crystal, symmetry, system, method, remark, result, experiment
In₂Ca₄N, #141, "substitutional C on the N site, 1/4 substitution", DFT (PBEsol), -, electronic DOS in a window of about ±0.4 eV centered on the Fermi energy 0.414 states/eV per atom, -
In3Ga5Se8, -, sheet, DFT (PBEsol), -, average electron effective mass 0.17 m_e, -
orthorhombic MgSiN2, Pna21, "(010) surface, 9.7 Å film", PBE+D3(BJ), -, electron affinity χ 2.69 eV, -
Pt₂Pd₂GeSi₃, #6, -, DFT (PBE), -, formation energy referenced to the Pm phases of Pt₄GeSi₃ and Pd₄GeSi₃ -8.570 meV per atom, -
Ag₄Na₄Se₂TeS, #107, -, PET-OMAD-S (machine-learned potential), -, formation energy -0.56 eV per atom, -
calcium iodide (CaI₂), #58, "(001) face, 6.8 Å thick film", HSE06@PBE, -, ionization energy 6.50 eV, -
VWCo2Si2, Pmc21, "Ni substituting for Co (12-fold site), 25% Ni", DFT-LDA, -, electronic DOS in a window of about ±0.4 eV centered on the Fermi energy 0.734 states/eV per atom, -
ZrHf₃S₄Se₄, #156, -, PBE+D3(BJ), -, unit cell dimension a 7.337 Å; lattice constant c 5.913 Å; crystal density 6.451 g/cc; mean distance to the closest neighbouring atom 2.584 Å; avg. interlayer spacing 5.913 Å, -
ferroelectric lithium niobate(112̄0) slab, -, 5.2 Å thick film, HSE06@PBE, -, ionization energy 7.93 eV, -
calcium (Ca), -, "(110)-oriented film, thickness ~10 Å, Sr replacing the outermost Ca atoms", PW91, -, electronic DOS in a window of about ±0.2 eV centered on the Fermi energy 1.451 states/eV per atom, -
B2 CoAl, Pm-3m, "(110) surface, 6.0 Å film", DFT (PBEsol), -, electronic DOS in a window of about ±0.2 eV centered on the Fermi energy 0.858 states/eV per atom, -
BiSnSbSe₄, #160, "neutral antisite Se on the Bi sublattice, 28-atom supercell, referenced to the pure elements", rev-vdW-DF2, -, formation enthalpy 1.54 eV, -
NbTaP₂, #44, "substitutional S on the P site (next to 4 Nb and 2 Ta), 1/18 substitution", r2SCAN meta-GGA, doubtful, substitution energy E_sub -0.33 eV, -
CsAgF3 perovskite, I4/mcm, -, DFT-LDA, -, electronic DOS in a window of about ±0.4 eV centered on the Fermi energy 0.243 states/eV per atom, -
Sc2In, P63/mmc, "(11-20) surface, 5.1 Å film", DFT (PBE), -, mean distance to the closest neighbouring atom 3.029 Å; slab thickness between the outermost nuclei 3.084 Å; smallest interatomic separation 2.997 Å, -
Au₅Sb, #155, "substitutional Sn on the Sb site, 1/4 substitution", DFT-LDA, doubtful: it includes the strain energy of another functional's geometry, substitution energy E_sub -0.68 eV, -
rock-salt scandium nitride(001) slab, -, 13.4 Å thick film, DFT-LDA, -, workfunction 3.86 eV, -
Ni, -, "(0001) film, about 12 Å thick", DFT-LDA, -, electronic DOS in a window of about ±0.2 eV centered on the Fermi energy 2.004 states/eV per atom; spin polarization near EF -82.48 %; maximum local spin moment 0.692 μB, -
Ti2S3Te, P3m1, -, PBE+D3(BJ), -, average volume per atom 19.9 Å3/atom, -
FeMnCaP₂(100) slab, #119, 7.6 Å thick film, DFT (PBEsol), doubtful, electronic DOS in a window of about ±0.2 eV centered on the Fermi energy 1.106 states/eV per atom, -
TaNbO5, P2/m, "W substituting for Nb, 1 in 4", DFT (PBEsol), -, unit cell dimension a 3.827 Å; b lattice parameter 7.705 Å; average distance from the dopant site to its 6 nearest neighbors 1.939 Å; relative variation of the volume per atom -0.495 %, -
2H-indium arsenide(101̄0) slab, -, 11.2 Å thick film, DFT (PBEsol), -, computed band gap 0.57 eV, "InAs (wurtzite, P63mc): band gap 0.44 eV (nanostructure, 300 K, polarized photocurrent spectroscopy)"
SnPbSeS₂, -, 2D sheet, rev-vdW-DF2, -, mixing energy relative to isostructural PbSnSe₃ and PbSnS₃ sheets 5.917 meV per atom, -
hcp gold(101̄0) slab, #194, 20.2 Å thick film, PBE+D3(BJ), -, electronic DOS in a window of about ±0.4 eV centered on the Fermi energy 0.320 states/eV per atom, -